Calculated properties

Crystal; Space group; Case; Functional; Remark; Result; lab value
magnesium metavanadate (MgV₂O₆); C2/m, No. 12; -; LDA; -; "ε∞ (isotropic average) 5.727; polarization-averaged long-wavelength refractive index 2.393"; -
BSbO₄; I4̄, No. 82; (100) surface, film thickness 12.0 Å; r²SCAN; -; "mean nearest-neighbor separation 1.521 Å; geometric slab thickness excluding atomic radii 10.78 Å; smallest interatomic separation 1.350 Å"; -
LaCeO₂Te; I4mm, No. 107; (100) surface, film thickness 4.1 Å; HSE06; -; magnetic moment per atom 0.20 Bohr magnetons per atom; -
GeSi₃C₃Sn; Cm, No. 8; -; PBEsol; -; "lattice parameter along the a axis 12.55 Å; cell parameter along the b axis 3.397 Å; lattice constant c 5.891 Å; interaxial angle β in the conventional cell 116.1 deg"; -
ordered Ga₁.₅Al₀.₅NP; Cm, No. 8; neutral missing Al atom (v_Al), 32-atom supercell; r²SCAN; -; "cell spin magnetic moment 1 μ_B; largest on-site spin moment 0.310 μ_B"; -
Ba2ZrPbO6; I4/m; -; LDA; doubtful: it includes the strain energy of another functional's geometry; formation energy referenced to the I4/mcm phases of BaPbO₃ and BaZrO₃ -12.92 meV atom⁻¹; -
yttrium nickel borocarbide (YNi₂B₂C); I4/mmm, No. 139; (100) surface, film thickness 3.5 Å; PBEsol; -; surface energy σ 2.36 J m-2; -
ordered Al₀.₇₅In₀.₂₅P₀.₂₅As₀.₇₅; Amm2, No. 38; neutral missing As atom (v_As) (next to 3 Al and 1 In), 32-atom supercell, referenced to the pure elements; LDA; doubtful: it includes the strain energy of another functional's geometry; E_f 3.60 eV; -
thortveitite-type YPS; -; (110) surface, film thickness 5.4 Å; PBE0@PBE; -; ionization potential (IP) 7.85 eV; -
cadmium metagermanate (CdGeO₃); R3̄c, No. 167; (112̄0) surface, film thickness 10.6 Å; LAK; doubtful: the cells may differ in a second way, such as a distortion that only some of them made, so their differences needn't come from the stated change; CBM depth below vacuum 4.70 eV; -
TlScS₂; P6₃/mmc, No. 194; neutral missing S atom (v_S), (0001)-oriented, in-plane biaxial strain of +1%, supercell size 32 atoms; PBEsol; -; computed HOMO-LUMO energy gap ΔEHL 0.000 eV; -
ordered In₀.₂Ga₀.₄Al₀.₄Sb; R3m, No. 160; -; r2SCAN0+D4; -; computed band gap 1.71 eV; -
FeB-type hafnium monosilicide; Pnma, No. 62; (010) surface, film thickness 3.8 Å; PET-OMAD-S (machine-learned potential); -; surface energy σ 2.08 J m-2; -
normal spinel magnesium aluminium oxide; -; -; r2SCAN+D3(BJ)-ATM; -; atomic volume 9.4 A^3/atom; volume 9.42 Å³/atom (diffraction)
TiSnSSe₃; Pm, No. 6; free-standing 2D crystal, 3L; PBE+D3(BJ); -; work function Φ 5.70 eV; -
sillimanite (Al₂SiO₅); -; P incorporated on the O sublattice (P_O) (next to 1 Si), sublattice concentration 1/20; mBJ; -; "cell spin magnetic moment 1 μ_B; largest on-site spin moment 0.452 μ_B"; -